First-principles data

crystal & space group & system & method & remark & result & lab value \\
\hline
orthorhombic Zr$_{4}$VMo$_{5}$Ir$_{2}$ & Amm2 & - & PET-OMAD-S (machine-learned potential) & - & incompressibility 190 GPa & - \\
CaMgAuIn & C2/m & (110) surface, 8.2 Å film & PET-OMAD-S (machine-learned potential) & - & γ$_{surf}$ 0.92 J m⁻² & - \\
tetragonal Sc$_{8}$InS$_{4}$ & I4/m & (101) face, d$_{slab}$ = 3.4 Å & DFT-r2SCAN & - & density of states N(E) averaged over approximately E$_{F}$ ± 0.2 eV 1.268 states/eV per atom & - \\
tetragonal Sc$_{3}$Co$_{2}$Ga & P4/mmm & V$_\text{Sc}^{0}$ center (13-fold site), 24-atom supercell, referenced to the pure elements & DFT-PBEsol & - & defect formation energy 2.74 eV & - \\
hexagonal Mg$_{3}$Y$_{3}$CuSi$_{2}$ & P-62m & - & DFT-r2SCAN & - & lattice constant a 7.186 Å; c lattice constant 4.270 Å & - \\
tetragonal YNbSi & I4/mmm & (100) face, d$_{slab}$ = 7.9 Å & DFT (LDA) & doubtful: it includes the strain energy of another functional's geometry & γ$_{surf}$ 2.02 J m⁻² & - \\
cubic Mn$_{3}$Pt & Pm-3m & (111) face, d$_{slab}$ = 4.1 Å & DFT-HSE06 & doubtful & electron work function 4.53 eV & - \\
rhombohedral CsIBr$_{2}$ & R-3m & (11-20) face, d$_{slab}$ = 16.1 Å & vdW-DF3-opt1 & - & γ$_{surf}$ 0.18 J m⁻² & - \\
tetragonal MgPd$_{14}$Sb & P4/mmm & Pt$_\text{Pd}$ center (site 1 of 5), 1/28 substitution & OFR2 & doubtful: it includes the strain energy of another functional's geometry & substitution energy -0.11 eV & - \\
monoclinic ordered Zn$_{0.375}$Cd$_{0.625}$S & Pm & - & DFT-r2SCAN & - & direction-averaged hole mass m$_{h}$ (harmonic mean) 0.450 m₀; formation energy referenced to the R3m phases of CdS and ZnS 17.73 meV/atom & - \\
monoclinic WO$_{2}$Cl$_{2}$ & Cc & freestanding sheet, layer number N = 1 & GW (G0W0@r²SCAN) & - & calculated minimum direct band gap 5.104 eV & bulk WO2Cl2 (Cc): band gap 2.8 eV (UV-vis diffuse reflectance) \\
tetragonal Ba$_{2}$TbNbO$_{6}$ & I4/m & (100) face, d$_{slab}$ = 11.9 Å & DFT-r2SCAN & - & largest atomic spin magnetic moment 5.860 μB & - \\
cubic Ra$_{2}$Sn & Fm-3m & (111) face, d$_{slab}$ = 14.7 Å & DFT-HSE06 & - & EA 1.98 eV & - \\
monoclinic ordered MoS$_{0.5}$SeTe$_{0.5}$ & Cm & - & rVV10 & - & direction-averaged hole mass m$_{h}$ (harmonic mean) 1.153 m₀; isotropic shear modulus μ (Hill approximation) 29.03 GPa; polycrystalline Young's modulus (Hill) 72.11 GPa; polycrystalline Poisson's ratio ν (Hill average) 0.242 & - \\
MoReSe4 & Pmmn & sheet, 1 layer & r²SCAN+SOC & doubtful: it includes the strain energy of another functional's geometry & heat of formation -0.42 eV atom⁻¹ & - \\
Nb2RuAl3 & P63/mmc & - & DFT-r2SCAN & doubtful: the average over energy may be far from the value at the Fermi level itself, and can even change the other way & density of states N(E) averaged over approximately E$_{F}$ ± 0.4 eV 0.625 states/eV per atom & - \\
Sc2Rh5CuB2 & P4/mbm, tetragonal & neutral antisite Sc on the Rh sublattice (4-fold site), 40-atom cell, from the pure elements & PET-MAD-S 1.6 (machine-learned potential) & - & defect formation energy 1.78 eV & - \\
AgCu2GaS4 & Pmn21 & (010) surface, 12.7 Å film & DFT-HSE06 & - & calculated band gap E$_{g}$ 0.00 eV & - \\
cubic LaCr$_{4}$Cu$_{3}$O$_{12}$ & Im-3 & B$_\text{O}$ center, 1/24 substitution & DFT-PBEsol & - & density of states N(E) averaged over approximately E$_{F}$ ± 0.4 eV 0.376 states/eV per atom; spin polarization around the Fermi energy 76.55 %; total spin moment per cell 15 μB; largest atomic spin magnetic moment 1.990 μB & - \\
Mn2Co4Ga2C & I4/mmm & (101) surface, 12.6 Å film & DFT-r2SCAN & doubtful & electron work function 4.34 eV & - \\
cubic Sc$_{6}$AlGaO & F-43m & - & DFT-HSE06 & - & calculated band gap E$_{g}$ 0.00 eV & - \\
tetragonal NaAlSi & P4/nmm & V$_\text{Na}^{0}$ center, 24-atom supercell, referenced to the pure elements & PET-OMat-S (machine-learned potential) & - & defect formation energy 1.03 eV & - \\
triclinic ordered Pb$_{2}$SnS$_{1.5}$Se$_{1.5}$ & P1 & Bi$_\text{Sn}$ center (next to 2 S and 4 Se), 1/4 substitution & OFR2 & doubtful: it includes the strain energy of another functional's geometry & substitution energy 0.57 eV & - \\
trigonal Ca$_{2}$Pd$_{9}$Sb$_{4}$ & P-3m1 & - & DFT-r2SCAN & - & lattice constant a 4.507 Å; c lattice constant 16.29 Å & - \\
tetragonal ZrTiSn & P4/nmm & (100) face, d$_{slab}$ = 9.9 Å & DFT-r2SCAN & - & average nearest-neighbor distance 2.853 Å; vertical distance between the film's topmost and bottommost nuclei 8.395 Å; minimum interatomic distance 2.776 Å & - \\
hexagonal TiNbAlN & P-6m2 & (11-20) face, d$_{slab}$ = 4.5 Å & DFT-PBEsol & - & calculated band gap E$_{g}$ 0.00 eV & - \\
wurtzite ZnSe & - & Bi$_\text{Se}$ center, 1/18 substitution & SCAN+rVV10 & doubtful & total spin moment per cell 0.000 μB; largest atomic spin magnetic moment 0.000 μB & - \\
hexagonal LaLuO$_{3}$ & P6$_{3}$/mmc & - & DFT-HSE06 & - & lattice constant a 3.807 Å; c lattice constant 12.89 Å; density 7.426 g/cm³; average nearest-neighbor distance 2.231 Å; minimum interatomic distance 2.174 Å & - \\
tetragonal ZrAu$_{2}$ & I4/mmm & (100) face, d$_{slab}$ = 8.9 Å & BEEF-vdW & - & electron work function 4.38 eV & - \\
monoclinic ordered In$_{0.3}$Ga$_{0.5}$Al$_{0.2}$As$_{0.2}$Sb$_{0.8}$ & Pm & - & DFT-PBEsol & - & cell volume per atom 29.2 Å³/atom & - \\
orthorhombic YScO$_{3}$ & Imma & Hf$_\text{Y}$ center, 1/6 substitution & DFT-r2SCAN & - & lattice constant a 5.627 Å; b-axis length 8.102 Å; c lattice constant 5.477 Å; avg. dopant–NN distance (5 neighbors) 2.094 Å; change in cell volume per atom -0.183 % & - \\
Au4In3SbO8 & R-3m & - & DFT-r2SCAN & - & density 9.346 g/cm³; average nearest-neighbor distance 2.092 Å; lattice constant a 6.766 Å; c lattice constant 18.58 Å; average distance d$_{avg}$ from In to the 6 nearest atoms 2.201 Å; average distance d$_{avg}$ from Sb to the 6 nearest atoms 2.259 Å & - \\